Calculated properties

Crystal & Symmetry & Case & Method & Remark & Result & observed \\
\hline
Ta3SiC2 & P63/mmc & I_{i} & DFT-r2SCAN & with one Si atom pushed out of its site & volume occupied by a single inserted I atom 20.4 Å³ & - \\
MgCdSi2As4 & I-4 & - & HSEsol & - & average volume per atom 23.1 Å³/atom & - \\
Sc2Sn3 & P-1 & - & DFT-r2SCAN & - & total magnetic moment per atom 0.00 μ_B/atom & - \\
Ti2TaSi6 & C222 & - & DFT-r2SCAN & - & phonon-limited resistivity at 300 K along the most conductive direction (r2SCAN) 11.76 μΩ-cm; r2SCAN electrical resistivity anisotropy ratio (max/min) 1.22; ρph(77 K) from Ziman's formula with r2SCAN 0.91 μΩ-cm; temperature coefficient of resistivity (TCR) due to electron-phonon scattering at 300 K, calculated with r2SCAN 0.421 % per K; τ_Drude (300 K, r2SCAN) 19.2 fs; plasma energy ħω_p (r2SCAN) 4.49 eV & - \\
Sr3Ga2O6 & R3 & - & HSEsol & - & total magnetic moment per atom 0.00 μ_B/atom & - \\
Ho3Pt4Al4 & Immm & - & r2SCAN+rVV10 & 4f moments left out & total magnetic moment per atom 0.00 μ_B/atom & - \\
CuMg17Zn9O27 & Cm & (010) face & DFT-r2SCAN & - & surface formation energy 1.52 J/m^2 & - \\
Y2Si3 & P-1 & - & DFT-r2SCAN & - & calculated density 4.25 g cm⁻³; signed distance to the hull of all other phases (positive above) 58 meV/atom; cohesive energy per atom 5.16 eV/atom; electronic density of states at the Fermi level N(EF) 0.38 per eV per atom & - \\
CdP2 & Pna21 & - & HSE06 with spin-orbit coupling where it matters, averaged at 300 K, over all directions & - & average hole effective mass (HSE06) 0.62 mₑ & - \\
Ba3Mo2O8 & C2/c & - & DFT-r2SCAN & - & average volume per atom 17.2 Å³/atom & - \\
Bi4Si3O12 & I-43d & Na_{i} & the study of a defect (r2SCAN, against HSE06's band edges) & - & mid-gap defect formation energy in the most favourable chemical-potential limit 0.88 eV; ΔEf of the interstitial (EF at mid-gap, μ of the pure element) -0.96 eV & - \\
AgGaO2 & I-42d & - & DFT-r2SCAN & - & average volume per atom 13.5 Å³/atom & AgGaO2 (Pna21): volume 13.59 Å³/atom (293 K, diffraction) \\